Calculated properties

Crystal & Space group & Case & Theory & Remark & Computed E$_{gap}$ [eV] & experiment \\
\hline
indium sesquioxide & Pbcn, orthorhombic & uniaxial strain ε = -0.75% along [010] & HSE06 & - & 2.5 & unstrained In2O3 (Ia-3): band gap = 2.8 eV (indirect) \\
BaTi2O5 & C2 & - & GW (G0W0@PBEsol) & - & 4.2 & optical gap = 3.4 eV (roughly, at an unstated temperature, from the optical absorption edge, on a single crystal) \\
V2NiSi & P4/mmm & - & rev-vdW-DF2 & - & 0.0 & - \\
Nb2VMo & Fm-3m & - & r2SCAN & - & 0.0 & - \\
MnPd$_{2}$ & Immm, orthorhombic & - & HSE06 & not the ground state & 0.0 & - \\
In2Al3PAs4 & I-4m2 & at 2 GPa & PBEsol & - & 1.0 & - \\
ZnGa2Se2 & C2/m & on the lattice of HgGa2Se2 & PBEsol0 & - & 2.1 & - \\
CaZn$_{2}$Si$_{2}$ & I4/mmm, tetragonal & - & PBEsol+D3 & - & 0.0 & - \\
TiO2 & P3221 & - & MN15-L & - & 4.5 & TiO2 (phase not stated): band gap = 3.2 eV (pure) \\
ilmenite nickel titanium oxide & R$\bar{3}$, rhombohedral & uniaxial strain ε = -0.5% along [0001] & B3LYP & not the ground state; doubtful: the step to a band edge, which was taken from another method's bands, may not hold here & 4.2 & - \\
CsKZrF$_{6}$ & P312, trigonal & -1.5% equibiaxial strain in (10$\bar{1}$0) & HSE06 & - & 8.9 & - \\
Ba$_{3}$Al$_{2}$MoO$_{9}$ & P$\bar{3}$m1, trigonal & under an applied pressure of 4 GPa & r2SCAN & - & 2.0 & - \\
RbBiSe$_{2}$ & R$\bar{3}$m, rhombohedral & in the unit cell of RbBiS$_{2}$ & B3LYP & - & 2.3 & - \\
cubic antiperovskite Mg$_{3}$NSb & - & under an applied pressure of 4 GPa & GW (G0W0@PBE) & - & 1.4 & Mg3NSb (Pm-3m): smallest direct gap = 1.3 eV (film, 295 K, optical absorption onset) \\
In2TaAsO8 & Cmmm & on the lattice of Ga2TaAsO8 & HISS & - & 4.6 & - \\
B33 NiTi & Cmcm & -0.5% biaxial strain in the (001) plane & HSEsol & - & 0.0 & unstrained NiTi (austenite, Pm-3m): band gap = 0 eV (metallic, no gap) \\
Pt$_{2}$Al$_{3}$ & P$\bar{3}$m1, trigonal & - & r2SCAN+D3(BJ) & - & 0.0 & - \\
AlB$_{3}$N$_{4}$ & Cm, monoclinic & +1.6% [100] uniaxial strain, lateral dimensions fixed & RS-DDH & - & 4.3 & - \\
Na$_{4}$SrP$_{2}$ & R$\bar{3}$m, rhombohedral & - & HSE06 & - & 1.5 & - \\
Mo2Si3C5 & R3m & +2% biaxial strain in the (0001) plane & LDA & - & 0.0 & - \\
2H-carborundum & - & starting from the wurtzite structure & LDA & - & 2.1 & band gap = 3.3 eV (2H, indirect) \\
AsNO & P$\bar{4}$, tetragonal & - & HSE06 & - & 3.2 & - \\
MnGa$_{4}$ & Im$\bar{3}$m, cubic & +2% equibiaxial strain in (001) & OFR2 & - & 0.0 & unstrained MnGa4 (Im-3m): band gap = 0 eV (a metal, no gap) \\
RuTiCN & Amm2 & - & HISS & - & 0.0 & - \\
Sn2GeSi & Fmm2 & -0.5% biaxial strain in the (100) plane & TASK & - & 0.0 & - \\
Sc$_{2}$SbP & P6$_{3}$/mmc, hexagonal & - & HSE06 & - & 0.0 & - \\
CuAu-type NiPt & - & - & optB86b-vdW & - & 0.0 & Pt0.5Ni0.5 (alloy, disordered fcc, Fm-3m): band gap = 0 eV (a metal, no gap) \\
PdAgC$_{2}$ & P6$_{3}$/mmc, hexagonal & in the unit cell of PdAgO$_{2}$ & r2SCAN & - & 0.0 & - \\
Ga5AlN4Sb2 & P3m1 & - & HISS & - & 0.0 & - \\
Ta$_{3}$Nb$_{2}$Zn & P4/mmm, tetragonal & - & AM05 & - & 0.0 & - \\
SrCuZn2Ga & Imm2 & - & LDA & - & 0.0 & - \\
InAlSb$_{2}$ & R3m, rhombohedral & uniaxial strain ε = +1.6% along [11$\bar{2}$0] & HSEsol & - & 0.9 & - \\